Formula, Symmetry, Case, Theory, Remark, Result, measured
triclinic NaBH₈O₇, P1̄, -, PBE+D3(BJ), -, E_f -1.28 eV/atom, "formation enthalpy = -1.288 eV/atom (triclinic, single crystal)"
hexagonal Hg₂La, P6/mmm, -3% (0001) biaxial strain, GGA-PBEsol, -, computed band gap 0.00 eV, -
trigonal AlInCu₂O₄, P3̄m1, +2% (101̄0) biaxial strain, HSEsol, "doubtful: the step to a band edge, which was taken from another method's bands, may not hold here", computed band gap 1.87 eV, -
GeSi3O8, P2/m, "+2% biaxial strain in the (001) plane, other dimensions held", HSE06@PBE, -, computed band gap 4.88 eV, -
Sr3HfTiO7, I4mm, -, GGA-PBEsol, -, E_f -3.29 eV/atom, -
orthorhombic SnHfO₄, Cmmm, +1.6% (001) biaxial strain, LAK, -, computed band gap 3.23 eV, -
antifluorite lithium sulfide, -, -1% (001) biaxial strain, AM05, -, mean atomic volume 15.2 Å^3/atom, unstrained Li2S (Fm-3m): volume = 15.62 Å³/atom (diffraction)
monoclinic ZrWS₂Te₂, Pm, uniaxially strained by +1.6% along [010], PBE+D3(BJ), -, length of lattice vector a 6.143 angstrom; unit cell dimension b 3.457 angstrom; c 13.44 angstrom; theoretical density 6.964 g/cm³; mean NN distance 2.586 angstrom; shortest bond length from Zr to its first coordination sphere 2.478 angstrom, -
tetragonal Sn₂ZrBa₃O₉, P4/mmm, -, r2SCAN+rVV10, -, directionally averaged hole effective mass (harmonic mean) 1.423 mₑ, -
CuSe, P63mc, -, PBE+D3(BJ), -, theoretical density 5.958 g/cm³; mean NN distance 2.340 angstrom; length of lattice vector a 3.727 angstrom; c 6.603 angstrom; shortest Cu nearest-neighbor distance 2.340 angstrom, CuSe (P63/mmc): density = 6 g/cm³
orthorhombic MoZrN₂, Pmma, -, GGA-PBEsol, -, mean atomic volume 10.9 Å^3/atom, -
monoclinic Pt₃VSe₈, P2/m, -, PBE+D3(BJ), -, mean atomic volume 20.0 Å^3/atom, -
rhombohedral ZnPbSeTe, R3m, -, GGA-PBEsol, -, mean atomic volume 25.4 Å^3/atom, -
rhombohedral Al₂NP, R3m, uniaxially strained by -1% along [11̄00], PET-MAD-S 1.6 (machine-learned potential), -, ΔE vs. the undeformed cell 0.748 meV per atom; uniaxial tensile stress (negative in compression) -1.656 GPa, -
hexagonal MoSSe, P6₃mc, "+2.25% equibiaxial strain in (0001), other strain components zero", PET-MAD-S 1.6+D3(BJ) (machine-learned potential), -, ΔE vs. the undeformed cell 12.89 meV per atom; average in-plane stress (tensile positive) 4.477 GPa, -
trigonal NbW₂C₃, P3̄m1, -, GGA-PBEsol, -, computed band gap 0.00 eV, -
orthorhombic ZnNaHBr₂, Pmmm, lattice parameters set to NaZnHCl₂ values, HSE06@PBE, -, computed direct band gap 3.413 eV, -
L10 iron platinum, -, -, GGA-PBEsol, -, c12 89.20 GPa; c13 172.6 GPa; c33 346.7 GPa; c44 129.4 GPa; maximum local spin moment 2.855 Bohr magnetons; ν_H 0.296, "ordered moment = 2.8 μB (for Fe, by neutron diffraction, on a bulk sample)"
orthorhombic ordered Sn₀.₅Si₀.₅, Pmma, -, LAK, -, DOS within ~0.2 eV of E_F 0.075 states/eV per atom, -
tetragonal Zr₃SiO₈, P4/mmm, lattice parameters set to Zr₃TiO₈ values, HSEsol, -, computed direct band gap 1.764 eV, -
orthorhombic strontium stannate, Imma, -3% (001) biaxial strain, GGA-PBEsol, -, mean atomic volume 12.8 Å^3/atom, unstrained SrSnO3 (Pnma): volume = 13.13 Å³/atom (diffraction)
trigonal ordered ZnS₀.₅Te₀.₅, P3m1, ordered P3m1 structure with 38% unlike-atom pairs, Stillinger-Weber (force field), -, mean atomic volume 24.2 Å^3/atom, -
monoclinic SnMgSi₂O₇, C2, "+1.12% shear, axes [001] and [010]", SevenNet-l3i5 (machine-learned potential), -, ΔE vs. the undeformed cell 0.425 meV per atom; σ_shear 1.046 GPa, -
PdFe3, Fm-3m, -, r²SCAN, -, DOS within ~0.2 eV of E_F 0.628 states/eV per atom; ⟨v_F⟩ 3.671 10⁵ m/s; near-E_F spin polarization -59.37 %; maximum local spin moment 3.077 Bohr magnetons, -
AuSn8Sb, C222, +2.25% biaxial strain in the (001) plane, r²SCAN, -, mean atomic volume 28.2 Å^3/atom, -
tetragonal V₂TiSr₄O₁₀, I4/mmm, -, PBE+U, -, maximum local spin moment 0.980 Bohr magnetons, -
HfPtS4, P2/m, -0.8% uniaxial strain along [001], PBE+D3(BJ), -, longest Pt–neighbour distance in the first coordination sphere 2.441 angstrom; mean lateral strain ε_lat 0.182 %, -
tetragonal Sn₂LaKO₆, P4/mmm, -, PBEsol+U, -, bulk modulus 157 GPa, -
cadmium oxide, -, freestanding sheet, HSE, -, electron affinity 3.93 eV, -
monoclinic ordered Sn₀.₄Si₀.₆, Cm, -, PBE0@PBE, -, computed band gap 1.44 eV, -
Sr2CaTi3O9, P4/mmm, at 3 GPa, LAK, doubtful, directionally averaged hole effective mass (harmonic mean) 1.156 mₑ, -
trigonal ZnCdMgO₃, P3̄m1, "+2% equibiaxial strain in (112̄0), other strain components zero", HSE, -, computed direct band gap 2.350 eV, -